First-principles data

Crystal & Symmetry & Case & Theory & Remark & Result & lab value \\
\hline
HRh2 & P-4m2 & - & GGA-PBEsol & - & net magnetization 0.00 Bohr magnetons per atom & - \\
AsClCuSc & P-3m1 & - & HSE & - & calculated energy gap 1.42 eV & - \\
F3H2NZn2 & P222_1 & - & r²SCAN+rVV10 & - & formation energy -1.59 eV/atom & - \\
Hg5O & P-3m1 & - & r²SCAN+rVV10 & - & crystallographic density D_x 13.86 g/cm³; cohesive energy (E_coh) 1.18 eV/atom; total density of states (TDOS) at E_F 0.38 per eV per atom & - \\
NaScTi2O6 & Pmn21 & - & HSE & - & formation energy with respect to competing phases 35 meV atom⁻¹ & - \\
Li5Nb5W3O24 & P1 & - & r²SCAN, of the electrons alone, at long wavelengths & - & refr. index 2.254; n_max − n_min 0.062 & - \\
S2Ta & P3m1 & - & r²SCAN+rVV10 & - & crystallographic density D_x 6.89 g/cm³; formation energy with respect to competing phases 14 meV atom⁻¹; cohesive energy (E_coh) 6.03 eV/atom; total density of states (TDOS) at E_F 0.39 per eV per atom & S2Ta (hexagonal, P63/mmc): density = 6.86 g/cm³; S2Ta (phase not stated): cohesive energy = 5.87 eV per atom \\
olivine-type CaGeMgO4 & - & - & r²SCAN & - & formation energy -2.69 eV/atom & - \\
AlLi2Tb & Fm-3m & temperature: 300, doping: 20 & GGA-PBEsol & 4f levels left out & n-type conductivity mass at 300 K and a doping level of 10²⁰ cm⁻³ 0.27 m_0; complexity factor (n-type, 10²⁰ carriers/cm³, 300 K) 9.0; transport effective mass of holes for p = 10²⁰ cm⁻³ at 300 K 0.38 m_0; p-type Fermi surface complexity factor N_v*K* at 10²⁰ cm⁻³ and 300 K 4.5 & - \\
F6NiRb2 & Fm-3m & - & r²SCAN & - & mean atomic volume 16.5 Å^3/atom & volume = 16.83 Å³/atom (diffraction) \\
ferruccite (BF4Na) & - & - & DD-r²SCANH & - & difference between the lowest direct and fundamental band gaps (E_dir − E_g) in DD-r2SCANH 0.25 eV & - \\
BiO2SSm & P3m1 & - & r²SCAN & - & m_e* 0.59 m_0 & - \\
BLiS2 & I-42d & - & HSE & - & calculated energy gap 3.38 eV & - \\
CsLiHgS2 & I-4m2 & - & G0W0 from r²SCAN (with r²SCAN's spin-orbit coupling added) & - & calculated direct QP gap (G₀W₀+SOC) 2.70 eV; calculated offset of the smallest direct gap above the band gap in G0W0 with SOC 0.00 eV & - \\
half-Heusler BiPdSc & F-43m & - & r²SCAN+rVV10 & - & net magnetization 0.00 Bohr magnetons per atom & - \\
K2MoO4(CO2) & C2 & - & r²SCAN & - & mean atomic volume 18.6 Å^3/atom & - \\